[DFT-PBE] GaN2Sc(11-20) surface (P3m1, #156), d_slab = 8.5 Å: IP = 4.34 eV
[DFT-PBEsol] theta-Al2O3 (C2/m), (100) surface, 17.4 Å film: IP = 6.82 eV
[DFT-PBE] zinc silicon nitride (ZnSiN2) (R3m, #160), (11-20) surface plane, d_slab = 7.7 Å: IP = 5.52 eV
[DFT-r2SCAN] CdS2Zn(11-20) surface (R3m, #160), d_slab = 7.9 Å: IP = 6.29 eV
[WC] beta-Si3N4 (P63/m), (0001) surface, 5.9 Å film: IP = 6.19 eV
[DFT-r2SCAN] AsGe5P5Si, two-dimensional (2D) nanosheet (remark: doubtful): IP = 5.94 eV
[DFT-PBEsol] Lu2N4O3Si3(100) surface (P-42_1m, #113), d_slab = 7.6 Å: IP = 4.54 eV
[DFT (LDA)] SSeZn2(11-20) surface (R3m, #160), d_slab = 7.8 Å: IP = 5.89 eV
[HSE06@PBE] HfO2, (100) film, about 9 Å thick: IP = 6.24 eV
[HSE06@PBE] O4SiSn(100) surface (Pmn2_1, #31), d_slab = 8.9 Å: IP = 7.80 eV
[LDA+U] O1-nickel dioxide (P-3m1, #164), two-dimensional (2D) nanosheet, thickness 1 layer: IP = 9.05 eV
[DFT-HSE06] BiSScSeTe, neutral Se-site vacancy (next to 2 Bi and 1 Sc) in a sheet, 20-atom supercell (remark: doubtful): IP = 5.19 eV
[r2SCAN+D3(BJ)] SrCl2 (Pnnm), (010) surface, 6.6 Å film: IP = 7.88 eV
[HSE06+D3(BJ)] AgAuBi2Sr2(11-20) surface (P-6m2, #187), d_slab = 4.9 Å: IP = 4.08 eV
[DFT-PBEsol] Ga2SSe, two-dimensional (2D) nanosheet (remark: doubtful): IP = 5.98 eV
[DFT-HSE06] zinc telluride (ZnTe) (F-43m, #216), (110) surface plane, d_slab = 10.6 Å: IP = 5.59 eV [measured: ionisation energy = 5.76 eV ((110) face)]
[BLYP+D3(BJ)] AlAs, (110) film, about 10 Å thick, with P for the outermost As: IP = 5.04 eV
[HSEsol] MgO4Zn3(11-20) surface (R3m, #160), d_slab = 4.8 Å: IP = 6.73 eV
[DFT-PBEsol] ScAlN2 (P3m1), (11-20) surface, 10.0 Å film: IP = 4.32 eV
[HSE06@PBE] Al3Ga2NP4(010) surface (Cm, #8), d_slab = 5.6 Å: IP = 6.08 eV
[PBE+D4] BaMg2P2 (P-3m1), (11-20) surface, 8.8 Å film: IP = 4.20 eV
[WC] Ge2SSnTe2(010) surface (Cm, #8), d_slab = 4.2 Å: IP = 4.83 eV
[DFT-r2SCAN] zircon-type hafnium orthosilicate(110) surface, d_slab = 4.7 Å: IP = 8.16 eV
[DFT-PBE] MgSnSTe (R3m), (11-20) surface, 10.1 Å film: IP = 4.42 eV